{"formula": "Li3BiO4", "sg": "I-43m, #217", "xc": "DFT-LDA", "volume [Å3/atom]": 10}
{"formula": "Sc3Au2Zn", "sg": "P4/mmm, #123", "xc": "SevenNet-l3i5 (machine-learned potential)", "volume [Å3/atom]": 20}
{"formula": "Ag2CdGeTe3S", "sg": "P1", "case": "P1 order with 50% unlike pairs", "xc": "PET-OMat-S (machine-learned potential)", "volume [Å3/atom]": 31}
{"formula": "Cd2HfTiO6", "sg": "R3, #146", "case": "+1.5% [0001] uniaxial strain", "xc": "PET-OMat-S (machine-learned potential)", "volume [Å3/atom]": 13}
{"formula": "rock-salt LuBi", "sg": "Fm-3m", "case": "-1% uniaxial strain along [001]", "xc": "rev-vdW-DF2", "volume [Å3/atom]": 30}
{"formula": "SrCo3O4", "sg": "Cmmm", "xc": "MACE-MPA-0 (machine-learned potential)", "volume [Å3/atom]": 15}
{"formula": "In6AlAs7", "sg": "R3m, #160", "xc": "PET-OMAD-S (machine-learned potential)", "volume [Å3/atom]": 27}
{"formula": "Ca3Au2AgIn3", "sg": "P-62m, #189", "xc": "PET-OMAD-S (machine-learned potential)", "volume [Å3/atom]": 23}
{"formula": "Ba3Sr3Ir3Al2Ga", "sg": "Cm", "xc": "r²SCAN", "volume [Å3/atom]": 35}
{"formula": "BaZnGa2Ge", "sg": "F222", "case": "F222 order", "xc": "r²SCAN", "volume [Å3/atom]": 22}
{"formula": "C6H8Cl2N2Ni", "sg": "P2/c, #13", "case": "pressurized to 1.5 GPa", "xc": "rVV10", "volume [Å3/atom]": 10}
{"formula": "scheelite LuNbO4", "sg": "I41/a", "case": "+2.4% biaxial strain in the (001) plane", "xc": "r²SCAN", "volume [Å3/atom]": 12}
{"formula": "Mg2RuH6", "sg": "Fm-3m, #225", "case": "-2% [111] uniaxial strain", "xc": "HSE", "volume [Å3/atom]": 8}
{"formula": "PbZrO3", "sg": "P21/m, #11", "case": "+2.4% [010] uniaxial strain", "xc": "GGA-PBEsol", "volume [Å3/atom]": 14, "expt.": "unstrained PbZrO3 (Pbam): volume 14.27 Å³/atom (100 K, diffraction)"}
{"formula": "MoPtGe", "sg": "Pnma, #62", "xc": "r2SCAN+SOC", "volume [Å3/atom]": 15}
{"formula": "BaSrBi4O12", "sg": "C2/m", "xc": "PET-OMat-S (machine-learned potential)", "volume [Å3/atom]": 18}